Compound, Symmetry, System, measured, Functional, Remark, Theoretical band gap [eV]
AlN (aluminum nitride), #225, -, AlN (P63mc): band gap = 6.1 eV (direct), HSE06 hybrid DFT, -, 5.99
ordered SnSe0.4Te0.6, #166, -1.2% axial strain in the [0001] direction, -, r2SCAN meta-GGA, -, 0.00
Sc5AlN6, P31m, on the lattice of AlGa5N6, -, DFT (PBE), -, 2.93
GeS2, -, "nanosheet, biaxially strained in plane by +1.6%", -, HSE06 hybrid DFT, -, 2.42
Ga2PCl, #31, -, -, rev-vdW-DF2, -, 0.00
mohite (Cu2SnS3), -, -2.4% axial strain in the [010] direction, -, HSE06 hybrid DFT, -, 0.57
Ag2ZnO2 (silver zinc oxide), #14, -, -, vdW-DF-cx, -, 0.00
ZnGeN2, #156, at the lattice parameters of ZnSiN2, "unstrained ZnGeN2 (beta-NaFeO2-type orthorhombic, Pna21): band gap = 3.4 eV (powder, UV-vis diffuse reflectance)", HSEsol, -, 1.05
Ag2Cu3NiSn2, Pm, "+3% uniaxial strain along [001], other dimensions held", -, DFT (PBEsol), -, 0.00
NaLaTi2O6, I-42m, -0.75% uniaxial strain along [001], -, DFT (PBEsol), -, 2.07
ordered WS1.25Se0.75, #6, under biaxial strain of -0.5% in the (001) plane, -, PBE+D3(BJ), -, 0.88
YTaO4, P-4m2, -, YTaO4 (phase not stated): optical gap = 5.1 eV (absorbance spectrum), GW (G₀W₀@PBE), -, 3.80
L12 FeNi3, -, +0.5% axial strain in the [111] direction, -, DFT (PBE), -, 0.00
ordered MoSe1.5Te0.5, #156, under biaxial strain of -1.2% in the (0001) plane, "MoSe1.5Te0.5 (alloy, P63/mmc): optical gap = 1.42 eV (1 layer, photoluminescence peak)", HSE06@PBE, -, 0.85
WMo2S4TeSe, -, sheet, -, revPBE, -, 1.68
CuZnO2 (copper zinc oxide), #8, external pressure of 12 GPa, -, HSEsol, -, 0.00
GaAl, P-3m1, +3.6% biaxial strain in the (0001) plane, -, r2SCAN meta-GGA, -, 0.00
zinc-blende ZnS, #216, shear strain of +3.6% between the [001] and [110] directions, "unstrained ZnS (zincblende, F-43m): band gap = 3.8 eV (direct)", HSE06@PBE, -, 3.28
intermetallic Pt2Cu3Al5, #123, -, -, r2SCAN meta-GGA, -, 0.00
W3Se4 (tungsten selenide), -, nanosheet, -, HSE03, -, 0.00
ScNbN2O, #65, +2% axial strain in the [010] direction, -, GW (G₀W₀@PBE), -, 2.20
ScGaO3 (scandium gallium oxide), #12, -, -, HSEsol, -, 4.98
In3As2Sb, #1, under biaxial strain of +2.25% in the (010) plane, -, r2SCAN meta-GGA, -, 0.00
intermetallic MnCo, #123, at the lattice parameters of MnPd, -, LAK, doubtful: it relaxed to a cell whose proportions differ from the given one's by over 8%, 0.00
LiInTe2 (lithium indium telluride), #227, -, "LiInTe2 (chalcopyrite, I-42d): band gap = 1.46 eV", r2SCAN meta-GGA, -, 0.00
GaN (gallium nitride), -, nanosheet, -, WC, -, 2.34
orthorhombic Ca2Si, -, shear strain of +1.8% between the [100] and [010] directions, "unstrained Ca2Si (Pnma): band gap = 0.9 eV (298 K, from conductivity slope or optical absorption edge, not stated which)", HSE06@PBE, -, 0.67
MgCd2ZnSe4, I-4, -, -, HSE06@PBE, -, 1.94
ordered Cd0.5Zn0.5O, #156, under biaxial strain of +2% in the (0001) plane, -, HSE03, -, 1.25
NbP (niobium phosphide), #216, -, "NbP (non-centrosymmetric tetragonal, I41md): band gap = 0 eV (metallic, no gap)", DFT-LDA, -, 0.00
Al2SbAs, F-43m, -, -, DFT (PBEsol), -, 0.45
ordered Cd0.5Zn0.5S, #156, -, -, HSE06@PBE, -, 2.32